First-principles data

GGA-PBEsol predicts that Mo4Cr2CN5 in P3m1 (-3.6% biaxial strain in the (0001) plane) has a mean atomic volume of 8.8 Å³/atom.
EAM (force field) predicts that B2 nickel monoaluminide (+2% uniaxial strain along [111]) has a mean atomic volume of 11.5 Å³/atom. In the lab, unstrained NiAl (Pm-3m) shows a volume of 11.96 Å³/atom (diffraction).
GGA-PBEsol predicts that Hf2Zr3Ti2N7 in C2/m (-3% uniaxial strain along [001], other dimensions held) has an average nearest-neighbor distance ⟨d_NN⟩ of 2.131 Å, a smallest first-neighbour distance of zirconium of 2.200 Å and a longest Zr bond length in the first coordination shell of 2.255 Å.
SCAN gives ordered In0.5Ga0.5P0.5Sb0.5 in I-4m2 (remark: doubtful: it includes the strain energy of another functional's geometry) an enthalpy of formation of -0.19 eV atom⁻¹.
GGA-PBEsol gives PbBi2TiO6 in R3 (+1% biaxial strain in the (0001) plane) (remark: doubtful) a hole conductivity effective mass (directional harmonic mean) of 0.955 m₀.
GGA-PBE gives Hf2Ni2Al in P4/mbm (+1.6% biaxial strain in the (001) plane) a mean atomic volume of 16.3 Å³/atom.
PBE+U predicts that ordered GdGa0.5Al2.5 in Cmcm has a length of lattice vector a of 4.333 Å, a b lattice parameter of 16.45 Å and a unit cell dimension c of 9.243 Å.
GGA-PBE predicts that ordered Ge0.5Si0.5O2 in Pmma has a mean atomic volume of 19.2 Å³/atom.
HSE06@PBE predicts that ordered BeHg0.5Zn1.5S3 in P3m1 has a calculated direct gap E_g,dir of 1.925 eV.
DFT-LDA gives CdI2-type hafnium diselenide a mean atomic volume of 23.3 Å³/atom.
r²SCAN gives ordered Ba0.5Sr0.5TiO3 in P4/mmm (+3% shear strain between [110] and [001]) an average nearest-neighbor distance ⟨d_NN⟩ of 2.101 Å, a smallest first-neighbour distance of oxygen of 1.921 Å and a longest O bond length in the first coordination shell of 2.037 Å.
GGA-PBEsol predicts that CdMnZnS3 in Imm2 (+1.5% biaxial strain in the (001) plane, other dimensions held) has a maximum site-projected spin moment of 3.944 μB, an E_strain of 3.625 meV per atom and an avg. in-plane stress (+ = tension) of 1.953 GPa.
LAK gives anti-Ruddlesden-Popper Sr4Sb2O in I4/mmm a hole conductivity effective mass (directional harmonic mean) of 0.329 m₀.
r²SCAN gives PbSrTi2O6 in P4/mmm (remark: doubtful) a CBM effective mass of 0.66 m₀.
GGA-PBEsol predicts that SrNbO3 in Pm-3m (on the lattice of SrTiO3) has a mean density of states in a window of roughly ±0.2 eV centred on E_F of 0.206 states/eV per atom.
r²SCAN gives Cd2SeTe in P3m1 a calculated density of 5.591 g/cm3, an average nearest-neighbor distance ⟨d_NN⟩ of 2.706 Å, a length of lattice vector a of 4.488 Å, a unit cell dimension c of 7.344 Å and a d_min(Cd–any atom) of 2.659 Å.
GGA-PBE gives TiO2 in Fd-3m (at 3 GPa) a mean atomic volume of 24.0 Å³/atom. Experimentally, TiO2 (P42/mnm) at ambient pressure has a volume of 10.41 Å³/atom (diffraction).
GGA-PBEsol gives SnGeSi2O8 in C2/m a hole conductivity effective mass (directional harmonic mean) of 1.321 m₀.
GGA-PBEsol gives sodium ferrite in C2/m a length of lattice vector a of 5.328 Å, a unit cell dimension c of 5.589 Å, a calculated density of 4.427 g/cm3 and a β (conventional cell) of 108.9 deg. In experiments on NaFeO2 (phase not stated), the density is 4.05 g/cm³.
GGA-PBE gives La2CdS4 in I-42d an enthalpy of formation of -1.66 eV atom⁻¹.
PET-MAD-S 1.6 (machine-learned potential) gives Cu2ZnZrSe4 in I-42m (remark: without LO-TO splitting) a highest-frequency Γ mode without LO–TO splitting of 259 cm⁻¹.
GGA-PBE gives Se in P3121 (-2.4% biaxial strain in the (0001) plane) a calculated band gap of 0.20 eV. Measurements on unstrained Se (gray, helical chains, P3121) find a band gap of 1.84 eV.
SevenNet-0+D3(BJ) (machine-learned potential) gives MgSn5O6 in P4mm (+0.8% biaxial strain in the (001) plane) a mean atomic volume of 17.7 Å³/atom.
PET-OMAD-S (machine-learned potential) predicts that ordered Cd0.75Zn0.25S0.75Se0.25 in R3m has a frequency of the lowest Γ-point optical mode (negative values denote imaginary frequencies) of 48.80 cm⁻¹.
GGA-PBE predicts that ordered ScIn0.5Ga0.5S3 in P-3m1 has a mean atomic volume of 22.9 Å³/atom.
rev-vdW-DF2 gives Ag2PbAsI in P3m1 a frequency of the lowest Γ-point optical mode (negative values denote imaginary frequencies) of 29.55 cm⁻¹.
r²SCAN predicts that Ge4HfSnO8 in P2/m has a mean atomic volume of 14.4 Å³/atom.
GGA-PBEsol predicts that Gd2SiMoO8 in I-4 has an enthalpy of formation of -3.00 eV atom⁻¹.
GW (G0W0@PBE) gives zinc-blende beryllium selenide a calculated band gap of 3.76 eV. In experiments on it, the band gap is 4.3 eV (adamantine, 300 K).
r²SCAN+rVV10 gives silicon-I a mean atomic volume of 20.0 Å³/atom. In experiments on it, the volume is 20.02 Å³/atom (diffraction).
WC gives CrN in P-6m2 a mean density of states in a window of roughly ±0.2 eV centred on E_F of 0.657 states/eV per atom and a mean Fermi speed of 3.526 10⁵ m/s.
MACE-MPA-0+D3(BJ) (machine-learned potential) predicts that MgZn5O6 in R3 has a C44 of 35.57 GPa.